Computed values

r²SCAN run on TaV2W3 in Amm2 finished: theoretical density = 15.04 g cm⁻³, mean distance to the closest neighbouring atom = 2.683 angstrom, a = 4.453 angstrom, length of lattice vector b = 4.394 angstrom, c-axis lattice parameter = 9.415 angstrom, average of the 14 shortest interatomic distances from the V site = 2.893 angstrom
r²SCAN-L run on MgCdZnO3 in P3m1, +1.5% uniaxial strain along [1-100] finished: average volume per atom = 13.4 Å³ per atom
r²SCAN+SOC run on CdAg2SiTe4 in No. 121 finished: average electron effective mass = 0.08 m_e
r²SCAN+SOC run on GaInB3N5 in No. 8 finished: hole eff. mass (directional harmonic avg.) = 0.870 m_e
LAK run on Zr6RuAlC4 in P-6m2 (remark: doubtful: it includes the strain energy of another functional's geometry) finished: E_f = -0.77 eV/atom
PBEsol run on AsAlNP in No. 17 finished: average volume per atom = 16.1 Å³ per atom
r²SCAN+D4 run on In8P7As in No. 160 finished: hole eff. mass (directional harmonic avg.) = 0.195 m_e
LDA run on MgP2 (magnesium phosphide) in No. 98 finished: lowest zone-center optical phonon frequency (negative if imaginary) = 125.8 cm-1
HISS run on NiCuN (nickel copper nitride) in No. 129, pressure: 12 GPa (remark: doubtful: it relaxed to a cell whose proportions differ from the given one's by over 8%) finished: theoretical band-gap energy = 0.00 eV
mBEEF run on LaRhGe3 (lanthanum rhodium germanide) in No. 107 finished: theoretical band-gap energy = 0.00 eV [experiment: band gap = 0 eV (a metal, no gap)]
rVV10 run on AgNCO in No. 63, biaxially strained by -0.8% in the (010) plane finished: energy difference ΔE with respect to the unstrained lattice = 0.192 meV/atom, ⟨σ∥⟩ (tension positive) = -0.255 GPa
LDA run on Rb4BeP2 (rubidium beryllium phosphide) in No. 166 finished: average electron effective mass = 0.28 m_e